First-principles data

With SCAN+rVV10, we obtain for yavapaiite-type BaGeP2O8 in C2/m a calculated energy gap of 5.29 eV.
With r²SCAN, we obtain for TiV2CN2 in P-3m1 a calculated energy gap of 0.00 eV.
With HSE, we obtain for Ge3As4 in P63/m a calculated energy gap of 0.00 eV.
Calculations on VW3N4 in Amm2 (on the lattice of TaW3N4) with HSE yield a calculated energy gap of 0.00 eV.
With HSE12, we obtain for V2TaWGe8 in P-1 a calculated energy gap of 0.00 eV.
With GGA-PBEsol, we obtain for AgAsSe2 in R3m (with the lattice vectors of NaAsSe2) a calculated energy gap of 0.00 eV. Experiment gives unstrained AgAsSe2 (rocksalt (B1), Fm-3m) a band gap of 0.9 eV.
With SCAN, we obtain for BaHfIrAl in F-43m (remark: doubtful: the gap is so narrow that the bands may be crossed or inverted) a calculated energy gap of 0.11 eV.
With GGA-PBEsol, we obtain for HfAu6Ga in P4/mmm a calculated energy gap of 0.00 eV.
Calculations on PNO2Br6 in C2/m with HISS yield a calculated energy gap of 1.41 eV.
Calculations on Ti2Sn3C5 in P3m1 with DD-r²SCANH yield a calculated energy gap of 1.52 eV.
Calculations on Cu3Au-type Mn3Ge (biaxial ε∥ = +1%, (001) plane) with HSEsol yield a calculated energy gap of 0.00 eV. Measurements on unstrained Mn3Ge (phase not stated) find a band gap of 0 eV (a metal, no gap).
With evGW0@r²SCAN, we obtain for silver tetrathiophosphate in Pmn21 (biaxial ε∥ = -0.5%, (100) plane) a calculated energy gap of 2.26 eV. In the lab, unstrained Ag3PS4 (Pmn21) shows a band gap of 2.43 eV (powder, diffuse reflectance).
With HSE, we obtain for CsAgPo in P4/nmm (biaxial ε∥ = +3%, (001) plane) a calculated energy gap of 1.07 eV.
With DFT-LDA, we obtain for Pd9InSb2 in P-3m1 (shear strain of +4.5% between the [0001] and [1-100] directions) a calculated energy gap of 0.00 eV.
Calculations on Ti3Co in P63/mmc with DFT-LDA yield a calculated energy gap of 0.00 eV. Measurements on Ti3Co (phase not stated) find a band gap of 0 eV (a metal, no gap).
With r²SCANh, we obtain for SnGeSe4 in C2 (-3% [100] uniaxial strain, lateral dimensions fixed) a calculated energy gap of 2.41 eV.
Calculations on Zn5Al2S8 in I-4m2 with HISS yield a calculated energy gap of 4.13 eV.
With HSE, we obtain for Mg2CoZn2In in C2/m a calculated energy gap of 0.00 eV.
Calculations on H5NCl2 in Imm2 (external pressure of 4 GPa) with r²SCAN+D4 yield a calculated energy gap of 6.59 eV.
With DD-r²SCANH, we obtain for LiNbO3-type zinc metatitanate in R3c (biaxial ε∥ = -1.5%, (0001) plane) a calculated energy gap of 4.96 eV. As measured, unstrained ZnTiO3 (R-3) has a band gap of 3.06 eV.
With r²SCAN, we obtain for ZrPb2S3Se3 in P3m1 (remark: doubtful: the gap is so narrow that the bands may be crossed or inverted) a calculated energy gap of 0.04 eV.
Calculations on β-germanium(IV) nitride in P63/m with HSE yield a calculated energy gap of 3.76 eV.
With LMBJ, we obtain for Al4GeHfO10 in Amm2 (external pressure of 5 GPa) a calculated energy gap of 6.40 eV.
Calculations on Be2Hg2ZnS5 in I-4m2 (uniaxially strained by -2.4% along [110]) with DD-PBE0 yield a calculated energy gap of 1.99 eV.
Calculations on Ti2WAl in P4/mmm with HSE yield a calculated energy gap of 0.00 eV.
With HSE, we obtain for V2W3N5 in P-6m2 a calculated energy gap of 0.00 eV.
With HSE, we obtain for Ba2VO4 in I4/mmm (+1% biaxial strain in the (100) plane) a calculated energy gap of 2.20 eV.
With HSE, we obtain for Lu2SbTe in R3m (with the lattice vectors of Y2SbTe) a calculated energy gap of 0.00 eV.
With MVS, we obtain for SrAgIn in Imm2 (biaxial ε∥ = -0.75%, (001) plane) a calculated energy gap of 0.00 eV.
With GGA-PBEsol, we obtain for strontium hafnium oxide in Cmcm a calculated energy gap of 2.95 eV. Experimentally, SrHfO3 (cubic perovskite, Pm-3m) has a band gap of 6.1 eV.
With HSE, we obtain for AlB2-type manganese diboride in P6/mmm (uniaxially strained by -0.75% along [1-100]) a calculated energy gap of 0.00 eV. Experiment gives unstrained MnB2 (P6/mmm) a band gap of 0 eV (a metal, no gap).
Calculations on Ta4WMoAg2 in Amm2 (with the lattice vectors of Ta4WMoRu2) with vdW-DF3-opt1 yield a calculated energy gap of 0.00 eV.